rock-salt KI by PBE0 -> theoretical minimum direct band gap 5.57 eV; vs observed: band gap 6.34 eV
triclinic RuP4 by vdW-DF-cx -> theoretical minimum direct band gap 1.25 eV; vs observed: band gap 0.64 eV (h, triclinic, powder, 400 to 550 K, thermal gap, twice the resistivity activation energy, resistivity vs temperature)
antifluorite Li2S (Fm-3m) by vdW-DF2 -> theoretical minimum direct band gap 4.32 eV
Tl2CeP2S7 (#14) by PBE0 -> theoretical minimum direct band gap 3.99 eV
Tl2TeBr6 (#128) by HSE06 -> theoretical minimum direct band gap 3.04 eV; vs observed: optical gap 2.06 eV (optical)
monazite-type SrSeO4 by HSE06+D3 -> theoretical minimum direct band gap 6.20 eV
Pb2V2O5(SeO3)2 (P-1) by HSE06+D3 -> theoretical minimum direct band gap 3.75 eV
green phase BaEr2CuO5 by r2SCAN+rVV10 (remark: 4f levels left out) -> theoretical minimum direct band gap 1.59 eV